Computed values

tetragonal RhLaAs (I41md) | r2SCAN+SOC | volume 22.0 Å³/atom; vs experiment: volume 21.84 Å³/atom (diffraction)
rhombohedral In2Zn2CdO6 (R3m) | DFT-r2SCAN | volume 13.4 Å³/atom
trigonal PtRb2C2 (P-3m1), at the lattice parameters of Cs2PtC2 | rSCAN | calculated smallest direct gap 1.095 eV
β-CuCNS (P63mc), -0.5% (10-10) biaxial strain | MACE-MPA-0 (machine-learned potential) | volume 17.9 Å³/atom; vs experiment: unstrained CuCNS (Pbca): volume 16.53 Å³/atom (diffraction)
Mo4Al (I4/m) | PBEsol+DMFT | largest lasting moment of a d shell in the paramagnet 0.073 μB | largest instantaneous moment of a d shell 1.747 μB | mass enhancement of the quasiparticles 1.100
monoclinic Li3SiF7 (Cm) | DFT-PBEsol | formation energy -3.05 eV/atom
tetragonal Al2B3N5 (I-4m2), pressurized to 8 GPa | r2SCAN+D4 | volume 7.3 Å³/atom
tetragonal Zr2BaNaO6 (P4/mmm), at the lattice parameters of NaBaNb2O6 | DFT (LDA) | density of states within about 0.2 eV of the Fermi level 0.711 states/eV per atom
cuprite (Cu2O), pressurized to 8 GPa | DFT-r2SCAN | lattice constant a 4.168 Å | density 6.561 g/cm³ | mean distance to the nearest neighbour 1.805 Å | shortest distance from Cu to its first shell of neighbours 1.805 Å | longest distance from Cu to its first shell of neighbours 1.805 Å | change in volume -5.374 %; vs experiment: Cu2O (cubic, Pn-3m) at ambient pressure: a = 4.27 Å (300 K), density 6 g/cm³
rhombohedral Al3Ga4Sb7 (R3m) | DFT-PBEsol | elastic constant C13 26.93 GPa | elastic constant C33 104.3 GPa | elastic constant C44 26.88 GPa | Poisson's ratio (Hill average) 0.258 | Vickers hardness (empirical estimate) 4.583 GPa | longitudinal speed of sound in a polycrystal 4.318 km/s
tetragonal HfLaAs (P4/nmm) | DFT-r2SCAN | resistivity from phonons at 300 K (in the basal plane) 35.69 μΩ cm | resistivity from phonons at 300 K (along c) 62.53 μΩ cm | electron-phonon coupling constant λ 0.249 | electrons' mean free path at 300 K 7.088 nm
cubic NbGaO4 (F-43m) | BLYP | shear modulus (Hill average) 16.59 GPa | Young's modulus (Hill average) 46.61 GPa | elastic constant C11 95.08 GPa | elastic constant C12 74.40 GPa | elastic constant C44 22.78 GPa